Computed values

According to r²SCAN, KLiCdS₂ (space group P3m1, No. 156) has a directionally averaged lattice thermal conductivity κ_L at 300 K of 2.650 W m-1 K-1, a κ_lat ⊥ c at 300 K of 2.978 W m-1 K-1, a c-axis lattice thermal conductivity at 300 K of 1.993 W m-1 K-1 and a directionally averaged lattice thermal conductivity at 300 K without isotope scattering of 2.673 W m-1 K-1.
At the PET-OMAD-S (machine-learned potential) level, Ta₂Se (space group P4/nmm, No. 129) shows a mean atomic volume of 19 Å³ per atom. As measured, it has a volume of 18.67 Å³/atom (diffraction).